Calculated properties

[rVV10] CO2 (P42/mnm): lowest optical phonon frequency at Γ (imaginary shown as negative) = 101.4 1/cm
[PBEsol0] thortveitite-type Mg2As2O7 (C2/m), +1% strain applied along the [010] axis: theoretical band gap = 6.02 eV
[PBEsol+SOC] Ba2MgB2O6 (R-3m): theoretical band gap = 4.74 eV
[PBEsol] Mn2Co4AlSn (R-3m): net magnetization = 1.13 μ_B/atom
[N12-SX] C2ClNO (P-1), under an applied pressure of 1.5 GPa: theoretical Eg (direct) = 4.869 eV
[PET-OMAD-S (machine-learned potential)] In3GaTe3Se (Cm): G_VRH = 18.22 GPa, Hill Young's modulus EH = 48.34 GPa, Poisson's ratio νH in the Hill approximation = 0.326, longitudinal sound speed in the polycrystalline material = 3.228 km s⁻¹, transverse elastic wave velocity in the polycrystal = 1.639 km s⁻¹, elastic Debye temperature θD = 182.7 K
[r2SCAN+SOC] VWB4 (Pmmm), +2% strain applied along the [100] axis: volume per atom = 8.4 Å³/atom
[r2SCAN] Sr2NiAuAl4 (Amm2): volume per atom = 22.1 Å³/atom
[BLYP] TiNi2 (Fd-3m) (remark: doubtful: it includes the strain energy of another functional's geometry): heat of formation = -0.32 eV atom⁻¹
[HSE06+D3] MgGeO3 (P2_1/m), uniaxial ε_[010] = +3%, ε⊥ = 0: theoretical Eg (direct) = 5.066 eV, energy difference ΔE with respect to the unstrained lattice = 9.597 meV per atom, uniaxial stress (tension positive) = 8.588 GPa; vs experiment: unstrained MgGeO3 (Pbca): optical gap 5.68 eV (polycrystal, 295 K, diffuse reflectance)
[PBEsol] TlAsP2S6 (P2_1), constrained to the TlSbP2S6 lattice: theoretical band gap = 1.65 eV
[HSE06] PdRh3Ni4As2P2 (Amm2): mean density of states in a window of roughly ±0.4 eV centred on EF = 0.255 states/eV per atom
[LDA] Pb2GeSiP4 (I-4): mean density of states in a window of roughly ±0.2 eV centred on EF = 0.028 states/eV per atom
[PBEsol] Cu2AlBSe4 (I-4): heat of formation = -0.36 eV atom⁻¹
[r2SCAN] Mg2CdZnTe4 (Cm), uniaxial ε_[001] = -1.5%, ε⊥ = 0: theoretical Eg (direct) = 1.966 eV
[LDA] Hf4SnS6Se4 (P3m1), under an applied pressure of 0.5 GPa: theoretical band gap = 0.40 eV
[r2SCAN] Au6In5 (C2/m), -1.5% strain applied along the [100] axis: unit-cell parameter a = 28.36 Å, cell parameter along the b axis = 4.501 Å, c = 3.654 Å, theoretical density = 12.55 g/cm^3, mean distance to the closest neighbouring atom = 2.747 Å, shortest center-to-vertex distance in the Au coordination polyhedron = 2.745 Å
[PBEsol] Tl4CdHgTe4 (P2/m) (remark: without LO-TO splitting): highest phonon wavenumber at q = 0 (without LO–TO splitting) = 213 1/cm
[SCAN+rVV10] B2 TiRu (Pm-3m): mean density of states in a window of roughly ±0.2 eV centred on EF = 0.217 states/eV per atom, avg. Fermi velocity vF = 7.012 10⁵ m/s
[HSE06] Mn2Li3Au3 (Pmmm) (remark: not the ground state): volume per atom = 16.6 Å³/atom
[PET-OMAD-S (machine-learned potential)] B1 BeO: G_VRH = 134.0 GPa, Hill Young's modulus EH = 329.7 GPa, elastic constant C11 = 263.0 GPa, elastic constant C12 = 174.0 GPa, elastic constant C44 = 268.5 GPa, Poisson's ratio νH in the Hill approximation = 0.230; vs experiment: BeO (P63mc): Young's modulus 400 GPa (ceramic, hot pressed), Poisson's ratio 0.26 (ceramic); BeO (bromellite, P63mc): shear modulus 161.8 GPa (ultrasonic)
[r2SCAN] Ba2SrScO6 (Fm-3m), under an applied pressure of 4 GPa: mean density of states in a window of roughly ±0.2 eV centred on EF = 1.479 states/eV per atom
[r2SCAN+D3(BJ)] MoReS2Te2 (Cm), +2.4% shear strain between [001] and [010]: mean distance to the closest neighbouring atom = 2.485 Å, shortest center-to-vertex distance in the Mo coordination polyhedron = 2.402 Å, longest Mo–neighbour distance in the first coordination sphere = 2.747 Å
[HSE12] CaAgPb2 (P4/nmm): volume per atom = 26.9 Å³/atom